First-principles data

Formula	Symmetry	System	expt.	Functional	Result
tetragonal Sn8Rh3Co	P422, tetragonal	-	-	r²SCAN	lowest optical phonon at the zone centre (negative if imaginary) 45.89 cm⁻¹
hexagonal Al3Cu2RhZr3	P-62m, hexagonal	-	-	MACE-MPA-0 (machine-learned potential)	lowest optical phonon at the zone centre (negative if imaginary) 106.3 cm⁻¹
hexagonal BaO	P6_3/mmc, hexagonal	-	BaO (Fm-3m): thermal conductivity = 2.3 W/(m K) (300 K), thermal conductivity = 3 W/(m K) (ceramic, 298 K)	GGA-PBEsol	lowest optical phonon at the zone centre (negative if imaginary) 75.88 cm⁻¹; mean lattice thermal conductivity at 300 K 5.276 W/(m K); lattice thermal conductivity across the c axis at 300 K 4.493 W/(m K); lattice thermal conductivity along the c axis at 300 K 6.844 W/(m K); mean lattice thermal conductivity at 300 K with a single isotope of each element 5.287 W/(m K)
monoclinic Cu3TlO2	P2, monoclinic	-	-	GGA-PBEsol	lowest optical phonon at the zone centre (negative if imaginary) 22.58 cm⁻¹
rhombohedral CrZnF6	R-3, rhombohedral	-2.4% [0001] uniaxial strain	-	GGA-PBEsol	lowest optical phonon at the zone centre (negative if imaginary) 109.1 cm⁻¹
hexagonal RuNbSi	P-6m2, hexagonal	biaxial ε∥ = +3%, (10-10) plane	-	PET-OMat-S (machine-learned potential)	lowest optical phonon at the zone centre (negative if imaginary) 107.5 cm⁻¹
rhombohedral ZnSrC2O6	R-3, rhombohedral	biaxial ε∥ = +1.5%, (10-10) plane	-	GGA-PBEsol	lowest optical phonon at the zone centre (negative if imaginary) 86.27 cm⁻¹; mean electronic relative permittivity 3.038; long-wavelength refractive index (mean over directions) 1.743
tetragonal Mg2NF	I4_1/amd, tetragonal	pressurized to 10 GPa	-	r²SCAN	lowest optical phonon at the zone centre (negative if imaginary) 120.5 cm⁻¹; mean lattice thermal conductivity at 300 K 20.69 W/(m K); lattice thermal conductivity across the c axis at 300 K 23.93 W/(m K); lattice thermal conductivity along the c axis at 300 K 14.22 W/(m K); mean lattice thermal conductivity at 300 K with a single isotope of each element 21.28 W/(m K)
Al2ZnGeO6	R3	-	-	SevenNet-0 (machine-learned potential)	lowest optical phonon at the zone centre (negative if imaginary) 123.5 cm⁻¹
triclinic SnAlNaTeSe3	P1, triclinic	-	-	r²SCAN	lowest optical phonon at the zone centre (negative if imaginary) 46.21 cm⁻¹; mean electronic relative permittivity 5.451; long-wavelength refractive index (mean over directions) 2.335
Ga2AlP3	I-4m2	+1.5% biaxial strain in the (001) plane	-	r²SCAN	lowest optical phonon at the zone centre (negative if imaginary) 108.2 cm⁻¹; mean lattice thermal conductivity at 300 K 44.97 W/(m K); lattice thermal conductivity across the c axis at 300 K 49.44 W/(m K); mean lattice thermal conductivity at 300 K with a single isotope of each element 46.44 W/(m K)
cubic GaCuPdIr	F-43m, cubic	-	-	optPBE-vdW	lowest optical phonon at the zone centre (negative if imaginary) 134.7 cm⁻¹
rhombohedral Sn2SeS3	R-3m, rhombohedral	+2.4% biaxial strain in (0001), no Poisson relaxation	-	GGA-PBEsol	lowest optical phonon at the zone centre (negative if imaginary) 53.87 cm⁻¹
rhombohedral Zn2HgMg2Se5	R3m, rhombohedral	-	-	PET-OMat-S+D3(BJ) (machine-learned potential)	lowest optical phonon at the zone centre (negative if imaginary) 19.52 cm⁻¹
orthorhombic HfCuAgSe3	Cmcm, orthorhombic	-	-	GGA-PBEsol	lowest optical phonon at the zone centre (negative if imaginary) 36.60 cm⁻¹
rhombohedral Ca2BaSeO6	R-3, rhombohedral	biaxial ε∥ = +2%, (0001) plane	-	r²SCAN	lowest optical phonon at the zone centre (negative if imaginary) 88.56 cm⁻¹; mean electronic relative permittivity 3.553; long-wavelength refractive index (mean over directions) 1.885; birefringence (extraordinary less ordinary index) -0.016